Calculated properties

- MgZn2O3 in Immm, No. 71: DD-r²SCANH calculated bandgap energy 4.39 eV [expt.: MgZn2O3 (alloy, P63mc): band gap 3.99 eV (film, optical transmission)]
- K2SeO3 in P-3m1, No. 164: GW (G0W0 from HSE06) calculated bandgap energy 7.50 eV
- ordered Sn0.375Ge0.375Si0.25 in R3m, No. 160: HSE06 calculated bandgap energy 0.00 eV
- Fr2YInI6 in Fm-3m, No. 225: DD-RSH-CAM calculated bandgap energy 3.96 eV
- Cd2SiS4 in I-42m, No. 121, +1% uniaxial deformation along [100]: PBEsol calculated bandgap energy 2.09 eV
- ZrSn2S3Se3 in P3m1, No. 156, +1% (0001) biaxial strain, out-of-plane dimension fixed: TASK calculated bandgap energy 1.31 eV
- ordered AlAs0.4Sb0.6 in Imm2, No. 44: B3PW91 calculated bandgap energy 1.86 eV
- K2Mg2Si2O7 in P-31m: HSE06 calculated bandgap energy 7.03 eV
- ordered Cd1.5Zn0.5In in P4/mmm, No. 123: HSE06 calculated bandgap energy 0.00 eV
- CsRbCaBrI3 in Imm2, No. 44: DD-RSH-CAM calculated bandgap energy 6.37 eV
- ZnO2 in Pa-3, No. 205, +1% (110) biaxial strain, out-of-plane dimension fixed: PBEsol calculated bandgap energy 2.16 eV [expt.: ZnO2 (Pa-3): band gap 4.6 eV (nanostructure, optical absorption)]
- ordered Cd0.2Zn0.8Te in P3m1, No. 156, +1% equibiaxial strain in (0001): HSE06 calculated bandgap energy 1.85 eV